According to DFT-PBE, Si4GeC3 (P-43m, cubic) (ε_biax = +3% in the (001) plane, all other strains zero) (remark: doubtful) has a density of states within about 0.2 eV of the Fermi level of 0.108 states/eV per atom.

At the optB86b-vdW level, 2H-WS2 (P63/mmc) shows a hole mass (harmonic mean over directions) of 0.711 m_e, a shear modulus (Hill average) of 43.00 GPa, a Young's modulus (Hill average) of 103.9 GPa, an elastic constant C11 of 245.2 GPa and an elastic constant C12 of 54.61 GPa. When WS2 (P63/mmc) is measured, the Young's modulus is 302.4 GPa (monolayer). When WS2 (single layer, P63/mmc) is measured, the hole mass is 0.4 m_e (monolayer, film, 110 K, ARPES).

At the DFT-PBE level, zinc-blende niobium nitride shows a volume of 13.5 Å³/atom. Measurements on NbN (Fm-3m) find a volume of 10.52 Å³/atom (diffraction).

At the r²SCAN+rVV10 level, hcp lithium metal (under uniaxial strain of -2% in the [11-20] direction) shows a computed band gap of 0.00 eV. Experimentally, unstrained Li (phase not stated) has a band gap of 0 eV (a metal, no gap).